DFT results

compound, space group, case, functional, remark, result, experimental value
HfTa2Nb2C5, P1, Cm order, PBE, -, electronic density of states near the Fermi level (within about 0.4 eV) 0.314 states/eV per atom, -
BaSrF4, "Fd-3m, No. 227", -, SevenNet-0+D3(BJ) (machine-learned potential), -, volume per atom 18.5 Å3/atom, -
BiRuO3, "R3c, No. 161", +3% (0001) biaxial strain, PBEsol, -, lattice strain perpendicular to the (0001) planes -2.897 %, -
HfGeSi2O8, "I-4m2, No. 119", -, PBE0, -, calculated E_gap 4.00 eV, -
WCrO6, "P4/mmm, No. 123", -2% (001) biaxial strain, WC, -, calculated E_gap 0.00 eV, -
B2 PdIn, -, pressure: 2.5 GPa, PBE, -, volume per atom 17.7 Å3/atom, -
IrWO5, "Amm2, No. 38", -, PBEsol, -, formation energy from the elements -1.44 eV/atom, -
SnSi4C5, "P3m1, No. 156", uniaxial strain ∥ [11-20]: +1.5%, rSCAN, -, electron effective mass 0.42 m₀, -
Cs2Ge2Br3I3, Cm, -, LDA, -, calculated E_gap 0.51 eV, -
WC-type WN, -, -1.5% (0001) biaxial strain, r2SCAN, -, volume per atom 10.0 Å3/atom, unstrained WN (P-6m2): volume 10.23 Å³/atom (diffraction)
HfTi2Ni2Si3, "Pm, No. 6", -, PBEsol, -, electronic density of states near the Fermi level (within about 0.2 eV) 1.008 states/eV per atom, -
marcasite-type RuTe2, "Pnnm, No. 58", "uniaxially strained by +3.6% along [100], zero transverse strain", PBE, without LO-TO splitting, highest-frequency Γ mode without LO–TO splitting 218 1/cm, "unstrained RuTe2 (Pa-3): highest zone-centre phonon 247 cm⁻¹ (single crystal, 80 K, far-infrared reflectance peak)"
K8SeS3, "Pm-3m, No. 221", -, AM05, -, calculated lowest direct bandgap 2.442 eV, -
PbGeBr4, "C2/m, No. 12", keeping the PbGeCl4 lattice, GLLB-SC, doubtful, electron effective mass 0.41 m₀, -
HfTi3O8, Immm, +2.25% biaxial strain in the (001) plane, AM05, -, volume per atom 11.3 Å3/atom, -
HfSn3S3Se5, "Pm, No. 6", -1.5% (001) biaxial strain, PBE+D3(BJ), -, calculated E_gap 0.00 eV, -